Q: What does LDA give for Sn4SSeTe2 [Pm]?
A: The heat of formation is -0.33 eV/atom.

Q: What does PBE+D3(BJ) give for TaWS2Se2 [P3m1]?
A: The heat of formation is -0.84 eV/atom.

Q: What does rev-vdW-DF2 give for NbSiCSn [R3m]?
A: The heat of formation is 0.35 eV/atom.

Q: What does GGA-PBEsol give for α-berlinite aluminium phosphate?
A: The heat of formation is -2.73 eV/atom.
Experiment gives AlPO4 (P3221) a formation enthalpy of -1733 kJ/mol (hexagonal, 298 K).

Q: What does SevenNet-0 (machine-learned potential) give for a sheet of CrBr3?
A: The heat of formation is -0.97 eV/atom.

Task: estimate the GGA-PBE result for YFeAl [Amm2].
Answer: heat of formation -0.30 eV/atom

Q: What does GGA-PBE give for PdSi [Pmmn] (remark: doubtful: it includes the strain energy of another functional's geometry)?
A: The heat of formation is -0.41 eV/atom.
Measurements on PdSi (Pnma) find a formation enthalpy of -57.7 kJ/mol (298 K).

Q: What does LDA give for Co3SeSn2S [R3m] (remark: doubtful: it includes the strain energy of another functional's geometry)?
A: The heat of formation is -0.30 eV/atom.

Q: What does GGA-PBEsol give for MgCdZn4O6 [P3m1]?
A: The heat of formation is -1.59 eV/atom.

Q: What does GGA-PBEsol give for L12 La3In [Pm-3m]?
A: The heat of formation is -0.33 eV/atom.

Q: What does GGA-PBEsol give for NbSiC2 [Ima2] (remark: doubtful: it includes the strain energy of another functional's geometry)?
A: The heat of formation is 0.18 eV/atom.

Q: What does GGA-PBE give for SbVC2 [P63mc]?
A: The heat of formation is 0.78 eV/atom.

Task: estimate the LDA result for Hf2Zr2C3As [R-3m] (remark: doubtful: it includes the strain energy of another functional's geometry).
Answer: heat of formation -1.00 eV/atom

Q: What does RPBE give for ordered W0.5Mo0.5O3 [Cmm2] (starting from Cmm2 polymorph 1) (remark: doubtful: it includes the strain energy of another functional's geometry)?
A: The heat of formation is -1.93 eV/atom.

Q: What does MACE-MPA-0 (machine-learned potential) give for AlB5N4P2 [P3m1] (remark: doubtful: it includes the strain energy of another functional's geometry)?
A: The heat of formation is -0.08 eV/atom.

Task: estimate the GGA-PBEsol result for MoFe2Al [I4/mmm].
Answer: heat of formation -0.24 eV/atom

Q: What does GGA-PBE give for TiZr2NbSi4 [Pmmm]?
A: The heat of formation is -0.48 eV/atom.

Task: estimate the PET-MAD-S 1.6 (machine-learned potential) result for Hg2Ge [Fm-3m].
Answer: heat of formation 0.33 eV/atom

Q: What does LDA give for CdHgAsBr [P3m1] (remark: doubtful: it includes the strain energy of another functional's geometry)?
A: The heat of formation is -0.28 eV/atom.

Task: estimate the r²SCAN+D3(BJ) result for PbCdSSe [P-6m2] (remark: doubtful: it includes the strain energy of another functional's geometry).
Answer: heat of formation -0.47 eV/atom

Task: estimate the MACE-MPA-0 (machine-learned potential) result for ordered Ba0.5Sr0.5Sb2O6 [P2/m].
Answer: heat of formation -2.09 eV/atom

Task: estimate the LDA result for ordered LiTa0.5Nb0.5O3 [C2] (remark: doubtful: it includes the strain energy of another functional's geometry).
Answer: heat of formation -2.98 eV/atom

Q: What does GGA-PBE give for CdSiBi2 [P-4m2]?
A: The heat of formation is 0.29 eV/atom.

Task: estimate the PW91 result for theta-Ga2Cu [P4/mmm].
Answer: heat of formation 0.06 eV/atom

Task: estimate the GGA-PBEsol result for rock-salt SnTe [Fm-3m].
Answer: heat of formation -0.29 eV/atom
When it is measured, the formation enthalpy is -61.1 kJ/mol (cubic).

Task: estimate the r²SCAN+D3(BJ)-ATM result for In5AlP4As2 [Cm].
Answer: heat of formation -0.42 eV/atom

Q: What does GGA-PBE give for PrSbTe [P4/nmm]?
A: The heat of formation is -1.21 eV/atom.

Q: What does MACE-MPA-0 (machine-learned potential) give for ordered WS0.75Se0.75Te0.5 [P3m1] (remark: doubtful: it includes the strain energy of another functional's geometry)?
A: The heat of formation is -0.49 eV/atom.

Task: estimate the GGA-PBE result for NaCrWS4 [P2/m].
Answer: heat of formation -0.71 eV/atom

Task: estimate the PBE+D3 result for ordered InP0.5Sb0.5 [P-4m2].
Answer: heat of formation -0.15 eV/atom

Task: estimate the PET-OMat-S (machine-learned potential) result for SnSi2Ge3 [I-4m2].
Answer: heat of formation 0.07 eV/atom

Q: What does LDA give for zinc-blende vanadium nitride?
A: The heat of formation is -1.25 eV/atom.
When VN (Fm-3m) is measured, the formation enthalpy is -217.1 kJ/mol (combustion calorimetry).